Cu3CdO4 (R-3m) by PBEsol => V/N 10.0 Å^3/atom
Sc2Sn2O7 (C2/m, #12) by PBEsol (remark: without LO-TO splitting) => highest-frequency Γ mode without LO–TO splitting 936 cm⁻¹
CuCl2 (copper dichloride), two-dimensional crystal, in-plane uniaxial ε = -1.2%, ⊥ shortest lattice translation by r2SCAN => in-plane transverse strain 0.092 %
WSb2 (I4/mcm, #140) by PBEsol => ΔE_f 0.27 eV atom⁻¹
Zr5NbC5 (C2/m, #12), +1.5% strain along [001], no Poisson relaxation by optB88-vdW => calculated band gap 0.00 eV
BaCaPb (P4/nmm, #129) by HSE06 => V/N 40.1 Å^3/atom
Mg5Zr3 (I4/mmm, #139), (001)-plane biaxial strain: -1.5% by MACE-MPA-0 (machine-learned potential) => elastic strain energy 2.981 meV/atom, mean in-plane stress σ_∥ (positive = tensile) -1.479 GPa
CoInNi4 (Pm, #6) by PBEsol+DMFT => largest lasting magnetic moment of any d shell in the paramagnetic regime 1.222 μ_B, largest instantaneous d-shell magnetic moment 1.715 μ_B, QP mass enhancement 2.883
CuAgAsO3 (Pc, #7) by PBEsol (remark: doubtful) => static k value 15.8
Ag3CuAl2 (Amm2) by PBEsol => V/N 15.2 Å^3/atom
Ta4Nb3W (P4/mmm, #123), under uniaxial strain of +1.6% in the [100] direction by r2SCAN => unit-cell parameter c 13.12 Å, crystal density 13.83 g cm⁻³, mean nearest-neighbor separation 2.836 Å, shortest W–neighbor distance in the first coordination shell 2.810 Å, d_max from W to its first coordination shell 2.810 Å, average strain perpendicular to the loading direction -0.579 %
Ta3ZnN (Cmcm, #63) by PBEsol => incompressibility 242 GPa
As2Ir2O7 (Fd-3m) by MACE-MPA-0 (machine-learned potential) => V/N 11.3 Å^3/atom
Hg2Sn2AsSb3 (Cm, #8) by SevenNet-l3i5 (machine-learned potential) => ΔE_f 0.02 eV atom⁻¹
MnBiO (R-3m) by r2SCAN => ΔE_f -1.05 eV atom⁻¹
In5AlGa2PAs7 (Pm, #6), (100)-plane biaxial strain: -4.5% by evGW@r²SCAN => calculated band gap 0.84 eV
Al2STe2 (Imm2, #44) by PBEsol (remark: without LO-TO splitting) => highest-frequency Γ mode without LO–TO splitting 461 cm⁻¹
Ti4InP3 (P6_3/mmc, #194) by MACE-MPA-0 (machine-learned potential) => V/N 16.4 Å^3/atom
SrCuBi (P4/nmm) by LDA => incompressibility 52 GPa
TaPtSi (F-43m, #216) by WC => DOS within ~0.2 eV of E_F 1.217 states/eV per atom, ⟨v_F⟩ 2.635 10⁵ m/s
C10H18 (P2_1/c, #14), P = 2 GPa by PET-OMAD-S+D3(BJ) (machine-learned potential) => V/N 6.2 Å^3/atom; vs measured: C10H18 (P21/c) at ambient pressure: volume 8.67 Å³/atom (150 K, diffraction)
CaLaGdCu6 (P6/mmm, #191) by r2SCAN => incompressibility 69 GPa
Mg2Au2AsSb (P3m1, #156) by r2SCAN (remark: doubtful: it includes the strain energy of another functional's geometry) => ΔE_f -0.37 eV atom⁻¹
CuNb13O33 (C2/m, #12), (100)-plane biaxial strain: +4.5% by AM05 => calculated band gap 1.03 eV
HgBe3S3Se (Pmm2, #25) by r2SCAN => V/N 17.6 Å^3/atom
Sn4Ge4SeSTe6 (Pm, #6), (001)-plane biaxial strain: +2% by LDA => calculated band gap 0.27 eV
YbPd2Pt (P4/mmm, #123), +1.6% (001) biaxial strain, out-of-plane dimension fixed by SevenNet-0 (machine-learned potential) => elastic strain energy 6.950 meV/atom, mean in-plane stress σ_∥ (positive = tensile) 3.945 GPa
CsAgAu2Se2 (C2/m, #12), (001)-plane biaxial strain: -1.6% by HSE06 => V/N 34.7 Å^3/atom
FeGa4 (P4/mmm) by MS1 => calculated band gap 0.00 eV
Hf2MnOs3 (R-3m, #166) by PET-OMat-S (machine-learned potential) => Hill-averaged shear modulus G_H 66.67 GPa, E_Hill 181.8 GPa, elastic stiffness coefficient c11 339.6 GPa, elastic stiffness coefficient c12 220.6 GPa, elastic stiffness coefficient c13 146.7 GPa, elastic stiffness coefficient c33 308.6 GPa
La3Mg4Lu (P4/mmm, #123), (001)-plane biaxial strain: +1.5% by HSE06 => calculated band gap 0.00 eV
9R perovskite barium metasilicate by PBEsol => elastic stiffness coefficient c33 408.3 GPa, elastic stiffness coefficient c44 73.01 GPa, VRH Poisson's ratio 0.239, longitudinal wave velocity of the polycrystalline aggregate 6.677 km/s, polycrystalline transverse sound velocity 3.912 km/s, θ_D from elastic constants 569.3 K